Calculated properties

| Compound | Space group | Case | Theory | Remark | Result | observed |
|---|---|---|---|---|---|---|
| Pd3Cu | I4/mmm | - | r²SCAN | - | formation energy -0.1 eV/atom | - |
| alpha-V2Sr2O7 | - | - | r²SCAN | - | volume 15 Å³/atom | V2Sr2O7 (P41): volume 14.50 Å³/atom (diffraction) |
| pyrite-type MgTe2 | Pa-3 | (100) surface plane | r²SCAN | - | ionization potential 5.3 eV | - |
| parascandolaite (MgKF3) | - | ion: F, by: vacancy, directions: 1 | a search for hops corrected in HSE06 (with a learned potential, which alone relaxed some or all structures) | - | migration barrier for F by vacancies along the easiest path, by HSE06 0.504 eV | - |
| manganese titanium selenide (MnTiSe4) | P2/m | - | r2SCAN+rVV10 | - | bulk modulus 34 GPa | - |
| hafnium palladium silicide (HfPd5Si) | P4/mmm | (113) surface plane | r²SCAN | - | surface energy 1.8 J/m2 | - |
| nickel vanadium oxide (Ni2V2O7) | C2/m | - | r2SCAN+U | - | bulk modulus 134 GPa | - |
| cesium indium arsenide (Cs3InAs2) | Ibam | H interstitial defect | r2SCAN+rVV10, against HSE06's band edges | - | defect's deepest level, from the nearer band edge 0.33 eV; defect's donor level, below the conduction-band bottom 0.33 eV; defect's acceptor level, above the valence-band top 0.85 eV; formation energy of interstitial H⁺ at the valence-band top 0.25 eV | - |
| Ba24Pt3HfTi20O72 | P3m1 | - | r²SCAN | - | formation energy -3.2 eV/atom | - |
| calcium yttrium telluride (CaY2Te4) | P2/m | - | r2SCAN+rVV10 | - | density 5.04 g/cm³; energy above competing phases 13 meV/atom; cohesive energy 4.72 eV/atom | - |
| cesium zirconium oxide (Cs2ZrO3) | Cmcm | - | an optimally tuned hybrid (PBE-based) | - | tuned share of exact exchange at short range 23.7 %; spread of the Wannier function that it's tuned on 1.58 Å² | - |
| TcNb3In4Bi8O28 | P1 | - | r²SCAN | - | bulk modulus 91 GPa | - |
| cadmium uranium oxide (Cd3UO6) | P21/c | - | HSE | - | calculated band gap 3.6 eV | - |
| perovskite CrNdO3 | - | - | r²SCAN | 4f moments left out | largest atomic moment 2.34 μB; magnetisation 0.00 T; lead of parallel spins over the best other order -58 meV per magnetic atom | ordered moment 2.55 μB (for Cr, 4.2 K) |
| Fe2GeO5 | P-1 | - | HSE | - | volume 11 Å³/atom | - |
| Cs3Ca2Cl7 | I4/mmm | - | HSE | - | calculated least direct gap 6.76 eV | - |
| Ba3Nb2O8 | R-3 | (01-15) surface | r²SCAN | - | ionization potential 6.4 eV | - |
| scandium hafnium nitride (ScHf4N4) | I4/m | isolated Mo solute atom | r²SCAN | - | heat of solution of Mo 0.97 eV; heat of solution of Mo at saturation 1.12 eV; change of volume by one atom of Mo -4.6 Å³ | - |
| SnIn5Sb3Te | C2221 | - | the study of doping limits (r2SCAN+rVV10, against HSE06's band edges) | - | p-type doping limit above the valence-band top 0.25 eV; n-type doping limit below the conduction-band bottom -0.16 eV | - |
| gadolinium zinc aluminum germanide (GdZnAlGe2) | P3m1 | - | r2SCAN+rVV10 | - | surface energy of the lowest termination of the easiest face 1.23 J/m²; work function of the lowest termination of the easiest face 4.17 eV | - |
| Al2BeSiN4 | I-42m | start: r²SCAN | G₀W₀@r2SCAN | - | least direct gap by G0W0 from r2SCAN 5.51 eV; excess of the least direct gap over the band gap by G0W0 from r2SCAN 0.00 eV | - |
| Ti-Tc-Ga compound Ti3Tc2Ga | P4/mmm | (001) surface plane | RPBE | - | adsorption energy of OH by RPBE -1.56 eV; adsorption energy of Cl by RPBE -2.16 eV; adsorption energy of Cl less that of OH by RPBE -0.598 eV | - |
| mercury cadmium molybdenum telluride (Hg7Cd24MoTe32) | P-42m | - | r2SCAN+rVV10 | - | magnetic moment 0.0 μB/atom | - |
| manganese cobalt germanide (Mn3Co4Ge) | I4/mmm | (114) surface plane | r²SCAN | - | adsorption energy of C by r2SCAN 1.387 eV; adsorption energy of CH3 by r2SCAN 0.03 eV; adsorption energy of C less that of CH3 by r2SCAN 1.36 eV | - |
| indium aluminum arsenide (In3AlAs4) | P-43m | - | HSE06+D3 | - | calculated least direct gap 1.23 eV; calculated band gap with spin-orbit coupling 1.11 eV; density 5.38 g/cm³; energy above competing phases 9 meV/atom | - |
| Pd-Au-In compound Pd4AuIn | P4/mmm | - | r2SCAN+rVV10 | - | magnetic moment 0.0 μB/atom | - |
| Mn-Ru compound Mn7Ru3 | P21 | - | r²SCAN | - | formation energy -0.1 eV/atom | - |
| Al4Sc8C3N | R-3m | without spin polarization | r²SCAN | - | volume 17 Å³/atom | - |
| mercury zinc telluride (Hg3ZnTe4) | I-42m | - | r2SCAN+rVV10 | - | volume 33 Å³/atom | - |
| Ta15Sr15BO45 | C2/m | without spin polarization | r²SCAN | - | formation energy -3.1 eV/atom | - |
| Fe-Ru-Pt compound Fe15RuPt40 | P1 | - | r²SCAN | - | shear modulus 69 GPa; Young's modulus 188 GPa | - |
| La3Cu3Bi4 | I-43d | interstitial Zn | a hydrogen-like model (on r2SCAN+rVV10's band mass) | a hydrogen-like estimate | defect's deepest level, from the nearer band edge 0.02 eV | - |